At the r2SCAN level, B2 MnZn [Pm-3m] shows a magnetic moment per atom of 1.92 Bohr magnetons per atom.

According to PBEsol, Pd<sub>3</sub>MnO<sub>6</sub> [Cmmm] has a magnetic moment per atom of 0.39 Bohr magnetons per atom.

According to PBEsol+SOC, CuCrSe<sub>4</sub> [P2/m] has a magnetic moment per atom of 0.00 Bohr magnetons per atom.

At the r²SCAN50 level, NiCs<sub>2</sub>O<sub>2</sub> [I4/mmm] shows a magnetic moment per atom of 0.40 Bohr magnetons per atom.

At the MS2 level, WVS3Se [No. 156] shows a magnetic moment per atom of 0.15 Bohr magnetons per atom.

At the LDA level, NiCo<sub>4</sub>Sc<sub>5</sub> [P4/mmm] shows a magnetic moment per atom of 0.00 Bohr magnetons per atom.

According to PBEsol, Heusler GaMnCo<sub>2</sub> [Fm-3m] has a magnetic moment per atom of 1.02 Bohr magnetons per atom. When it is measured, the saturation moment per atom is 1.012 μB (L21 full Heusler (Cu2MnAl type), magnetometry).

According to r2SCAN, L12 Pd<sub>3</sub>V (+1.6% equibiaxial strain in (111)) (remark: not the ground state) has a magnetic moment per atom of 0.38 Bohr magnetons per atom.

At the r2SCAN level, Fe<sub>3</sub>Pt [R-3m] shows a magnetic moment per atom of 2.25 Bohr magnetons per atom. When Fe3Pt (Cu3Au (L1_2) type, ordered, Pm-3m) is measured, the saturation moment per atom is 2.2 μB (extrapolated to 0 K, magnetization).

According to PBEsol, Ni<sub>2</sub>CuPt [P4/mmm] has a magnetic moment per atom of 0.28 Bohr magnetons per atom.

At the OFR2 level, Al<sub>4</sub>CoPtRh<sub>2</sub> [R-3m] shows a magnetic moment per atom of 0.18 Bohr magnetons per atom.

According to HSE12s, Ga<sub>2</sub>FeSe<sub>4</sub> [P-42m] (remark: not the ground state) has a magnetic moment per atom of 0.57 Bohr magnetons per atom.

At the PBEsol level, Cu<sub>3</sub>Ni<sub>2</sub> [R-3m] shows a magnetic moment per atom of 0.06 Bohr magnetons per atom.

According to r2SCAN, Co<sub>2</sub>MnMg [P4/mmm] (-1.5% equibiaxial strain in (001)) has a magnetic moment per atom of 1.00 Bohr magnetons per atom.

According to PBEsol, GaAl<sub>5</sub>Co<sub>2</sub>Ti<sub>4</sub> [I4/mmm] has a magnetic moment per atom of 0.03 Bohr magnetons per atom.

According to MS0, manganese orthovanadate [P-1] has a magnetic moment per atom of 1.15 Bohr magnetons per atom.

At the PBEsol level, Mo3Co [Pm-3n] (on the lattice of Mo3Al) shows a magnetic moment per atom of 0.38 Bohr magnetons per atom.

At the r2SCAN level, Ba2CuNiO4 [C2/m] (-3% biaxial strain in the (001) plane) shows a magnetic moment per atom of 0.12 Bohr magnetons per atom.

According to r²SCAN+rVV10, Fe<sub>4</sub>MoSc [F-43m] (remark: doubtful) has a magnetic moment per atom of 1.39 Bohr magnetons per atom.

According to WC, Co<sub>4</sub>La<sub>2</sub>SbAs<sub>3</sub> [Amm2] has a magnetic moment per atom of 0.35 Bohr magnetons per atom.

According to r2SCAN, ErSF [P4/nmm] (remark: not the ground state) has a magnetic moment per atom of 0.99 Bohr magnetons per atom.

According to TM, GaVF<sub>6</sub> [R-3] (+0.75% equibiaxial strain in (0001)) has a magnetic moment per atom of 0.25 Bohr magnetons per atom.

According to PBEsol, PtPdCo2 [Cmmm] has a magnetic moment per atom of 1.10 Bohr magnetons per atom.

According to LDA+U, MnCd<sub>2</sub>I<sub>5</sub>Cl [Cm] (uniaxial strain ∥ [100]: +1.5%) has a magnetic moment per atom of 0.56 Bohr magnetons per atom.

At the PBEsol level, AlV<sub>3</sub> [Pm-3n] shows a magnetic moment per atom of 0.14 Bohr magnetons per atom.

According to HSE06, MnSr<sub>2</sub>O<sub>2</sub>Cl<sub>2</sub> [I4/mmm] (uniaxial strain ∥ [001]: -1.6%) has a magnetic moment per atom of 0.71 Bohr magnetons per atom.

At the LDA (VWN) level, PtCo<sub>2</sub>Ti [P4/mmm] (-2.25% equibiaxial strain in (001), other strain components zero) shows a magnetic moment per atom of 0.00 Bohr magnetons per atom.

According to r2SCAN, Co3NiCu2Sn2 [Fmmm] (remark: doubtful: it relaxed to a cell whose proportions differ from the given one's by over 8%) has a magnetic moment per atom of 0.56 Bohr magnetons per atom.

According to r²SCAN+SOC, Cu<sub>2</sub>NiRh [Fm-3m] has a magnetic moment per atom of 0.34 Bohr magnetons per atom.

According to r2SCAN, Al<sub>2</sub>Rh<sub>3</sub>Fe [P4/mmm] (+3% uniaxial deformation along [100], cell otherwise fixed) has a magnetic moment per atom of 0.74 Bohr magnetons per atom.

At the N12 level, VSi2I6 [C2/m] shows a magnetic moment per atom of 0.33 Bohr magnetons per atom.

According to BEEF-vdW, Ru3AgNi2 [P3m1] has a magnetic moment per atom of 0.13 Bohr magnetons per atom.